Compound  Space group  Method  Result  measured
YbNiH3  Pm-3m  DFT (r2SCAN)  phonon-limited resistivity at 300 K along the most conductive direction (r2SCAN) 5.38 uOhm cm; resistivity anisotropy ρ_max/ρ_min (r2SCAN) 1; phonon-limited resistivity at 77 K from the Ziman formula (r2SCAN) 0.49 uOhm cm; temperature coefficient of the phonon-limited resistivity at 300 K 0.67 % per K; r2SCAN Drude scattering time τ at 300 K 56.6 fs; unscreened plasma frequency ωp from the r²SCAN functional 4.01 eV  -
D022 HfAl3  I4/mmm  DFT (r2SCAN)  phonon-limited resistivity at 300 K along the most conductive direction (r2SCAN) 9.21 uOhm cm; resistivity anisotropy ρ_max/ρ_min (r2SCAN) 1.09; phonon-limited resistivity at 77 K from the Ziman formula (r2SCAN) 1.05 uOhm cm; temperature coefficient of the phonon-limited resistivity at 300 K in r2SCAN 0.393 % per K; r2SCAN Drude scattering time τ at 300 K 20.6 fs; unscreened plasma frequency ωp from the r²SCAN functional 5.01 eV  -
delta′-NbN  P63/mmc  DFT (r2SCAN)  phonon-limited resistivity at 300 K along the most conductive direction (r2SCAN) 15.24 uOhm cm; resistivity anisotropy ρ_max/ρ_min (r2SCAN) 1.28; ρph(77 K) from Ziman's resistivity formula 1.25 uOhm cm; temperature coefficient of the phonon-limited resistivity at 300 K in r2SCAN 0.46 % per K; r2SCAN Drude scattering time τ at 300 K 28.6 fs; unscreened plasma frequency ωp from the r²SCAN functional 3.10 eV  NbN (Fm-3m): plasma energy 7.17 eV (film, 295 K, Drude-Lorentz fit to published optical spectra)
rock salt YAs  Fm-3m  DFT (r2SCAN)  phonon-limited resistivity at 300 K along the most conductive direction (r2SCAN) 35.63 uOhm cm; resistivity anisotropy ρ_max/ρ_min (r2SCAN) 1; phonon-limited resistivity at 77 K from the Ziman formula (r2SCAN) 4.55 uOhm cm; temperature coefficient of the phonon-limited resistivity at 300 K in r2SCAN 0.37 % per K; r2SCAN Drude scattering time τ at 300 K 46.3 fs; unscreened plasma frequency ωp from the r²SCAN functional 1.72 eV  -
ScWTcOs  P4/nmm  DFT (r2SCAN)  phonon-limited resistivity at 300 K along the most conductive direction (r2SCAN) 6.95 uOhm cm; resistivity anisotropy ρ_max/ρ_min (r2SCAN) 1.42; phonon-limited resistivity at 77 K from the Ziman formula (r2SCAN) 1.07 uOhm cm; temperature coefficient of the phonon-limited resistivity at 300 K in r2SCAN 0.371 % per K; r2SCAN Drude scattering time τ at 300 K 39.8 fs; unscreened plasma frequency ωp from the r²SCAN functional 3.99 eV  -
LuMgPd2  Fm-3m  DFT (r2SCAN)  phonon-limited resistivity at 300 K along the most conductive direction (r2SCAN) 8.77 uOhm cm; resistivity anisotropy ρ_max/ρ_min (r2SCAN) 1; phonon-limited resistivity at 77 K from the Ziman formula (r2SCAN) 1.90 uOhm cm; temperature coefficient of the phonon-limited resistivity at 300 K in r2SCAN 0.34 % per K; Drude scattering time τ at 300 K 11.6 fs; unscreened plasma frequency ωp from the r²SCAN functional 6.92 eV  -
LaTiGe3  P63/mmc  DFT (r2SCAN)  phonon-limited resistivity at 300 K along the most conductive direction (r2SCAN) 27.87 uOhm cm  -
Lu2Ni2Sn  Immm  DFT (r2SCAN)  phonon-limited resistivity at 300 K along the most conductive direction (r2SCAN) 21.93 uOhm cm; resistivity anisotropy ρ_max/ρ_min (r2SCAN) 2.21; phonon-limited resistivity at 77 K from the Ziman formula (r2SCAN) 5.38 uOhm cm; temperature coefficient of the phonon-limited resistivity at 300 K in r2SCAN 0.349 % per K; r2SCAN Drude scattering time τ at 300 K 10.4 fs; unscreened plasma frequency ωp from the r²SCAN functional 4.11 eV  -
LuHgIn2  P4/mmm  DFT (r2SCAN)  phonon-limited resistivity at 300 K along the most conductive direction (r2SCAN) 12.23 uOhm cm; resistivity anisotropy ρ_max/ρ_min (r2SCAN) 1.01; phonon-limited resistivity at 77 K from the Ziman formula (r2SCAN) 2.67 uOhm cm; temperature coefficient of the phonon-limited resistivity at 300 K in r2SCAN 0.342 % per K; r2SCAN Drude scattering time τ at 300 K 11.3 fs; unscreened plasma frequency ωp from the r²SCAN functional 5.95 eV  -
LiGa2Al  P4/mmm  DFT (r2SCAN)  phonon-limited resistivity at 300 K along the most conductive direction (r2SCAN) 5.89 uOhm cm; resistivity anisotropy ρ_max/ρ_min (r2SCAN) 1.06; phonon-limited resistivity at 77 K from the Ziman formula (r2SCAN) 0.93 uOhm cm; temperature coefficient of the phonon-limited resistivity at 300 K in r2SCAN 0.37 % per K; r2SCAN Drude scattering time τ at 300 K 8.6 fs; unscreened plasma frequency ωp from the r²SCAN functional 9.74 eV  -
LuYMg2Hg4  P4/mmm  DFT (r2SCAN)  phonon-limited resistivity at 300 K along the most conductive direction (r2SCAN) 10.00 uOhm cm; resistivity anisotropy ρ_max/ρ_min (r2SCAN) 1.25; phonon-limited resistivity at 77 K from the Ziman formula (r2SCAN) 2.27 uOhm cm; temperature coefficient of the phonon-limited resistivity at 300 K in r2SCAN 0.34 % per K; r2SCAN Drude scattering time τ at 300 K 13.2 fs; unscreened plasma frequency ωp from the r²SCAN functional 5.89 eV  -
Hf3W2ReGe3  Amm2  DFT (r2SCAN)  phonon-limited resistivity at 300 K along the most conductive direction (r2SCAN) 89.31 uOhm cm; resistivity anisotropy ρ_max/ρ_min (r2SCAN) 3.3; phonon-limited resistivity at 77 K from the Ziman formula (r2SCAN) 29.08 uOhm cm; temperature coefficient of the phonon-limited resistivity at 300 K in r2SCAN 0.351 % per K; r2SCAN Drude scattering time τ at 300 K 4.6 fs; unscreened plasma frequency ωp from the r²SCAN functional 2.61 eV  -